GeN₂Zn [R3̄m, No. 166]; MACE-MPA-0 (machine-learned potential); atomic volume 10.1 Å³ per atom; vs measured: GeN2Zn (Pna21): volume 11.40 Å³/atom (diffraction)
GeMoSi [I4mm, No. 107]; PET-OMAD-S (machine-learned potential); atomic volume 14.0 Å³ per atom
Cd6SeS2Te3 [P31m]; PET-OMat-S (machine-learned potential); atomic volume 31.7 Å³ per atom
t-Te; SevenNet-0+D3(BJ) (machine-learned potential) (remark: doubtful); atomic volume 31.0 Å³ per atom; vs measured: volume 33.77 Å³/atom (diffraction)
GeHfN₈SiSn₃ [Pm, No. 6]; GGA-PBEsol; atomic volume 15.1 Å³ per atom
B32 NaTl; PET-OMat-S (machine-learned potential); atomic volume 28.0 Å³ per atom; vs measured: volume 25.97 Å³/atom (diffraction)
wurtzite AlAs [P63mc]; GGA-PBEsol; atomic volume 23.0 Å³ per atom; vs measured: AlAs (F-43m): volume 22.67 Å³/atom (diffraction)
ordered Ta₀.₅Nb₀.₅C [P4/mmm, No. 123]; GGA-PBE; atomic volume 11.2 Å³ per atom